DFT-PBE run on rhombohedral RuCoNi2Al4 [R-3m, no. 166], -1.6% biaxial strain in the (0001) plane finished: lattice strain perpendicular to the (0001) planes = 0.956 %
DFT-PBEsol run on CuAuRe2O8 [I-4] (remark: doubtful) finished: direction-averaged hole mass mh (harmonic mean) = 2.737 m_0
DFT-PBEsol run on tetragonal BaSnPb2O6 [P4/mmm, no. 123] finished: heat of formation = -1.25 eV/atom
PET-OMat-S (machine-learned potential) run on Co2Al13Sn [Amm2] (remark: without LO-TO splitting) finished: highest phonon wavenumber at q = 0 (without LO–TO splitting) = 364 cm-1
optB88-vdW run on zinc-blende AlN finished: Poisson's ratio from the Hill-averaged bulk and shear moduli = 0.231, hardness (Vickers, empirical estimate) = 19.06 GPa, longitudinal wave velocity of the polycrystalline aggregate = 10.59 km/s, isotropic aggregate VS = 6.266 km/s, elastic Debye temperature θD = 941.1 K [measured: AlN (P63mc): Vickers hardness = 1225 kgf/mm² (298 K), longitudinal speed of sound = 10400 m/s, or 10.4 km/s (single crystal, thickness extensional mode); AlN (hexagonal, P63mc): Poisson's ratio = 0.25 (ceramic); AlN (wurtzite, P63mc): transverse speed of sound = 6333 m/s, Debye temperature = 1150 K]
vdW-DF-cx run on In3GaO6 [R3] finished: effective mass of electrons = 0.15 m_0
GW (G₀W₀@PBE) run on AgSbF4 [Cmmm] finished: calculated lowest direct bandgap = 4.190 eV
DFT-PBEsol run on MnFe3 [Pm-3m] (remark: doubtful) finished: volume per atom = 10.0 Å^3/atom
DFT (r2SCAN) run on rhombohedral LaYLuScO6 [R3, no. 146] finished: direction-averaged hole mass mh (harmonic mean) = 1.379 m_0
PBE+U run on LiSnVO4 [Imma] finished: volume per atom = 12.0 Å^3/atom
HSE06@PBE run on rhombohedral Li7NbO6 [R3, no. 146], -1% biaxial strain in the (0001) plane finished: calculated lowest direct bandgap = 6.141 eV
PET-MAD-S 1.6 (machine-learned potential) run on trigonal AgCu2Sb [P3m1, no. 156] finished: bulk elastic modulus = 83 GPa
DFT-PBEsol run on Ru5Rh [Pmm2], +2% biaxial strain in the (001) plane finished: calculated band-gap energy = 0.00 eV
DFT (LDA) run on NaInSe2 [R-3m], +2.4% uniaxial strain along [1-100] finished: calculated lowest direct bandgap = 0.984 eV
DFT-PBE run on rhombohedral Ga4AlN5 [R3m, no. 160] finished: calculated lowest direct bandgap = 1.867 eV [measured: Al0.2Ga0.8N (alloy, P63mc): optical gap = 3.88 eV (film, n-type, on sapphire, from transmission cut-off near 320 nm, nominal composition, optical transmission)]
DFT-PBE run on wurtzite MgTe [P63mc], -0.5% biaxial strain in the (0001) plane (remark: without LO-TO splitting) finished: highest phonon wavenumber at q = 0 (without LO–TO splitting) = 256 cm-1
PBEsol+D3(BJ) run on SiC [P3m1], -2.4% biaxial strain in the (10-10) plane finished: calculated band-gap energy = 1.40 eV [measured: unstrained SiC (hexagonal, P63mc): band gap = 3.0 eV (293 K)]
PET-OMat-S+D3(BJ) (machine-learned potential) run on YAlGa2N4 [I-4] finished: bulk elastic modulus = 158 GPa
rev-vdW-DF2 run on monoclinic W2SeTe3 [Pm, no. 6], +3% uniaxial strain along [010] finished: calculated band-gap energy = 0.00 eV
DFT-PBE run on fct PtFe finished: volume per atom = 14.2 Å^3/atom [measured: volume = 13.70 Å³/atom (diffraction)]
DFT-PBEsol run on CuPt-ordered InGaSb2 [R3m], -2% biaxial strain in the (0001) plane finished: lattice strain perpendicular to the (0001) planes = 1.133 %
DFT (r2SCAN) run on hexagonal Pd6GeSi2 [P-62m, no. 189], +3% biaxial strain in the (0001) plane (remark: doubtful) finished: total energy per atom referenced to zero strain = 6.425 meV atom⁻¹
DFT-PBEsol run on rhombohedral InGaO3 [R3m, no. 160] finished: static relative permittivity = 12.3
DFT-PBEsol run on Ni2PI [R-3m] finished: density ρ = 7.335 g/cm^3, mean nearest-neighbour distance = 2.398 Å, lattice parameter a = 3.603 Å, unit-cell edge length c = 16.63 Å, average distance from the Ni site to its 3 nearest neighbors = 2.261 Å
DFT (r2SCAN) run on tetragonal Mn6RuPtC2 [P4/mmm, no. 123] finished: D(E) averaged from about 0.2 eV below to about 0.2 eV above EF = 0.720 states/eV per atom, degree of spin polarisation around EF = 47.00 %, largest local magnetic moment (spin contribution) = 3.341 Bohr magnetons
PBE+D3 run on tetragonal Sn2GeSi [P-4m2, no. 115] (remark: doubtful) finished: Hill-averaged shear modulus GH = 29.73 GPa, E_VRH = 74.40 GPa, elastic stiffness c11 = 94.21 GPa, elastic stiffness c12 = 18.86 GPa, elastic stiffness c13 = 35.89 GPa, elastic stiffness c33 = 78.61 GPa
rSCAN run on hexagonal Li2AgNbO4 [P-6m2, no. 187], at 4 GPa finished: calculated band-gap energy = 0.00 eV
hybrid DFT (HSE06) run on MoSe2, free-standing 2D crystal (remark: doubtful: this k-mesh is coarse for a metal) finished: vacuum work function = 4.54 eV
PET-MAD-S 1.6 (machine-learned potential) run on CsPbCl2I [Pmmm] finished: lowest zone-center optical phonon frequency (negative if imaginary) = 11.03 cm-1
MACE-MPA-0 (machine-learned potential) run on tetragonal Ba2LaCu2NbO8 [P4/mmm, no. 123] finished: Hill-averaged shear modulus GH = 59.28 GPa, E_VRH = 152.3 GPa, elastic stiffness c11 = 269.6 GPa, elastic stiffness c12 = 96.91 GPa, elastic stiffness c13 = 65.58 GPa, elastic stiffness c33 = 136.3 GPa
SevenNet-0 (machine-learned potential) run on tetragonal MnFe3Ni12 [P4/mmm, no. 123], +0.8% biaxial strain in the (001) plane finished: total energy per atom referenced to zero strain = 0.783 meV atom⁻¹, avg. in-plane stress (+ = tension) = 1.392 GPa
HSE06@PBE run on orthorhombic SnSe2 [Ibam, no. 72] finished: calculated band-gap energy = 1.72 eV [measured: SnSe2 (phase not stated): band gap = 1.0 eV (single crystal, indirect)]